Computed values

Q: What does Boltzmann equation in PET-MAD, on a structure that the potential relaxed and DFT didn't give for trigonal GaZnLaP2O (P-3m1) (temperature: 300)?
A: The mean lattice thermal conductivity at 300 K by the Boltzmann equation in a learned potential is 7.56 W/(m K), the lattice thermal conductivity in its best direction at 300 K by the Boltzmann equation in a learned potential is 10.73 W/(m K), the lattice thermal conductivity in its worst direction at 300 K by the Boltzmann equation in a learned potential is 1.23 W/(m K), the ratio of the best direction's lattice thermal conductivity to the worst's at 300 K by the Boltzmann equation in a learned potential is 8.75, the mean lattice thermal conductivity with one isotope of each element at 300 K by the Boltzmann equation in a learned potential is 7.90 W/(m K) and the mean width of the phonons, as a share of their frequency, at 300 K by the Boltzmann equation in a learned potential is 1.41 %.

Task: estimate the r²SCAN+rVV10 result for Al2SiSe (I-42d).
Answer: volume 23.3 Å³/atom

Q: What does Boltzmann equation in PET-MAD, on a structure that the potential relaxed and DFT didn't give for tetragonal AlTaO4 (aluminum orthotantalate) (I41md) (temperature: 300)?
A: The share of the lattice thermal conductivity that is tunnelling between modes at 300 K by the Boltzmann equation in a learned potential is 5.14 %, the share of the heat-carrying phonons' scattering that is by four-phonon collisions at 300 K by the Boltzmann equation in a learned potential is 5.1 %, the free path beyond which half of the heat is carried at 300 K by the Boltzmann equation in a learned potential is 26.1 nm, the lattice thermal conductivity along a at 300 K by the Boltzmann equation in a learned potential is 9.06 W/(m K), the lattice thermal conductivity along b at 300 K by the Boltzmann equation in a learned potential is 9.06 W/(m K) and the lattice thermal conductivity along c at 300 K by the Boltzmann equation in a learned potential is 13.34 W/(m K).
As measured, AlTaO4 (C2/m) has a thermal conductivity of 3.9 W/(m K) (polycrystal, 94.5% dense, 298 K, laser flash with DSC heat capacity).

Task: estimate the r²SCAN result for HfSiAs (P4/nmm).
Answer: density 8.82 g/cm³, energy above competing phases 21 meV/atom, cohesive energy 5.38 eV/atom and states at Fermi level 0.30 per eV per atom

Task: estimate the r²SCAN result for orthorhombic AlHgSbTe (Pmn21).
Answer: theoretical band gap 0.85 eV

Task: estimate the Boltzmann equation in r²SCAN result for orthorhombic TaRbTeO6 (Imma) (temperature: 300).
Answer: mean lattice thermal conductivity in r2SCAN at 300 K 3.57 W/(m K), lattice thermal conductivity in its worst direction at 300 K by the Boltzmann equation in r2SCAN 2.77 W/(m K), ratio of the best direction's lattice thermal conductivity to the worst's at 300 K by the Boltzmann equation in r2SCAN 1.61, mean width of the phonons, as a share of their frequency, in r2SCAN at 300 K 4.2 % and share of the lattice thermal conductivity that is tunnelling between modes at 300 K by the Boltzmann equation in r2SCAN 11.90 %

Q: What does HSE give for trigonal Zn2MgN2 (P-3m1)?
A: The theoretical least direct gap is 1.46 eV, the density is 5.57 g/cm³ and the energy above competing phases is 76 meV/atom.

Task: estimate the r²SCAN result for trigonal Zr2HfN3 (P-3m1).
Answer: net magnetic moment 0.00 μB/atom

Task: estimate the Boltzmann equation in r²SCAN+rVV10 result for rhombohedral Bi2ZnK4 (R-3m) (temperature: 300).
Answer: mean lattice thermal conductivity at 300 K by the Boltzmann equation in r2SCAN 0.81 W/(m K), lattice thermal conductivity in its worst direction at 300 K by the Boltzmann equation in r2SCAN 0.78 W/(m K), ratio of the best direction's lattice thermal conductivity to the worst's at 300 K by the Boltzmann equation in r2SCAN 1.07, mean width of the phonons, as a share of their frequency, at 300 K by the Boltzmann equation in r2SCAN 4.42 % and share of the lattice thermal conductivity that is tunnelling between modes at 300 K by the Boltzmann equation in r2SCAN 10.34 %

Q: What does r²SCAN give for triclinic V7SbO20 (P1)?
A: The electronic permittivity is 5.58.

Q: What does r²SCAN+rVV10 give for the (100) face of orthorhombic InSbS3 (Pnma)?
A: The ionization energy is 6.12 eV.

Task: estimate the r²SCAN result for Na2PtIn (P63/mmc).
Answer: net magnetic moment 0.00 μB/atom